DFT results

rev-vdW-DF2 gives ZrTeSe2 (space group Pm, #6) a DOS within ~0.2 eV of E_F of 0.221 states/eV per atom.

r²SCAN predicts that MoCoSi (space group Pnma) has a ΔH_f of -0.4 eV per atom.

GGA-PBEsol predicts that VCuTe2 (space group P21/m, #11) (spins up-down-up-down) has a highest spin magnetic moment among all atomic sites of 1.518 μB, an energy relative to the ferromagnetically initialized solution of 67.38 meV per V atom and a DOS within ~0.4 eV of E_F of 0.720 states/eV per atom.

PBEsol+DMFT gives MgMn3SSe3 (space group P3m1, #156) a maximum long-time d-shell magnetic moment in the paramagnetic phase of 4.799 μB and a max. d-shell μ_inst of 4.820 μB.

WC gives C54 titanium digermanide (space group Fddd, #70) (+1% biaxial strain in the (010) plane, other dimensions held) a theoretical band gap of 0.0 eV. In experiments on unstrained TiGe2 (Fddd), the band gap is 0 eV (metallic, no gap).

rigid-ion Morse (force field) predicts that magnesium orthosilicate (space group Cmc21, #36) has a volume of 9 A^3/atom. As measured, Mg2SiO4 (Pnma) has a volume of 10.34 Å³/atom (diffraction).

OFR2 gives Sr2MgAl7 (space group P-4m2, #115) a DOS within ~0.2 eV of E_F of 0.216 states/eV per atom.

HSE gives SrCaPd2CuGe3 (space group P1, #1) (+2% uniaxial strain along [001], other dimensions held) a DOS within ~0.4 eV of E_F of 0.415 states/eV per atom, a total energy per atom referenced to zero strain of 3.132 meV/atom and a uniaxial stress (tension positive) of 2.305 GPa.

PET-OMat-S+D3(BJ) (machine-learned potential) predicts that magnesium indium sulfide (space group R-3m, #166) has a volume of 24 A^3/atom. Experiment gives MgIn2S4 (Fd-3m) a volume of 21.80 Å³/atom (diffraction).

HSE predicts that MoInO4 (space group P-3m1, #164) (remark: doubtful) has a harmonic mean of the directional hole effective masses of 3.586 mₑ.

r²SCAN+D3(BJ) predicts that HfTaNb2S8 (space group C2/m, #12) (+1% biaxial strain in the (100) plane) has a DOS within ~0.4 eV of E_F of 0.377 states/eV per atom, a total energy per atom referenced to zero strain of 2.510 meV/atom and a mean biaxial stress (tension positive) of 1.932 GPa.

r²SCAN+D3(BJ) predicts that Lu4AsTe3 (space group Cmmm) (at 1.5 GPa) has a theoretical band gap of 0.0 eV.